{"formula": "HfRuFe4", "sg": "F-43m", "xc": "TM", "net spin moment [μ_B/atom]": 1.5}
{"formula": "tetragonal FeCoNi2", "sg": "P4/mmm, tetragonal", "xc": "WC", "net spin moment [μ_B/atom]": 1.4}
{"formula": "orthorhombic Hf2CrN3", "sg": "Immm, orthorhombic", "case": "-0.75% (001) biaxial strain", "xc": "HSE06", "net spin moment [μ_B/atom]": 0.5}
{"formula": "Y3MoO6", "sg": "R-3", "xc": "GAM", "net spin moment [μ_B/atom]": 0.3}
{"formula": "trigonal Ru7Al2", "sg": "P-3m1, trigonal", "xc": "WC", "net spin moment [μ_B/atom]": 0.2}
{"formula": "ScTiFe4", "sg": "F-43m", "xc": "PBEsol+SOC", "remark": "doubtful", "net spin moment [μ_B/atom]": 1.0}
{"formula": "θ-MnN", "case": "uniaxial strain ε = -1.5% along [110]", "xc": "EV93", "net spin moment [μ_B/atom]": 0.0}
{"formula": "Fe7Co", "sg": "R-3m", "xc": "SCAN+rVV10", "net spin moment [μ_B/atom]": 2.5}
{"formula": "cubic MnGa4", "sg": "Im-3m, cubic", "case": "at a pressure of 4 GPa", "xc": "WC", "net spin moment [μ_B/atom]": 0.0}
{"formula": "tetragonal Fe5Ni", "sg": "P4/mmm, tetragonal", "case": "uniaxial strain ε = +3% along [001]", "xc": "PBEsol", "remark": "not the ground state", "net spin moment [μ_B/atom]": 2.0}
{"formula": "V3S5Se", "sg": "P3m1", "case": "on the lattice of Mo3S5Se", "xc": "HSE06+D3(BJ)", "net spin moment [μ_B/atom]": 0.3}
{"formula": "trigonal CoPdNi4", "sg": "P3m1, trigonal", "xc": "SCAN+rVV10", "net spin moment [μ_B/atom]": 0.8}
{"formula": "MnCo2Al", "sg": "Fm-3m", "xc": "HSE06", "net spin moment [μ_B/atom]": 1.8, "experimental value": "saturation moment per atom = 1.002 μB (polycrystal, 4.2 K, magnetisation at 70 kOe)"}
{"formula": "tetragonal TaFeIr2", "sg": "I-4m2, tetragonal", "case": "lattice parameters set to CrFeIr2 values", "xc": "HSE06", "net spin moment [μ_B/atom]": 0.9}
{"formula": "rhombohedral CdNiC2O6", "sg": "R-3, rhombohedral", "xc": "PBEsol+SOC", "net spin moment [μ_B/atom]": 0.2}
{"formula": "tetragonal La2Cr2O3S2", "sg": "I4/mmm, tetragonal", "xc": "PBEsol", "remark": "not the ground state", "net spin moment [μ_B/atom]": 0.4}